formula & symmetry & case & functional & theoretical energy band gap [eV] & measured \\
\hline
anatase TiO$_{2}$(110) surface & - & 9.3 Å thick & HSE06 & 3.80 & bulk TiO2 (anatase, I41/amd): band gap 3.2 eV (bulk value) \\
SnPbSe$_{2}$(11-20) surface & R-3m & 4.3 Å thick & HSE03 & 1.66 & - \\
Cu3Ti-type SnCu$_{3}$(001) surface & - & 9.6 Å thick & PBE & 0.00 & bulk SnCu3 (phase not stated): band gap 0 eV (a metal, no gap) \\
hexagonal diamond Si(11-20) surface & P6$_{3}$/mmc & slab thickness 7.6 Å, H-passivated & PBEsol & 1.59 & bulk Si (4-layer polytype, P63/mmc): band gap 1.2 eV (optical transmission) \\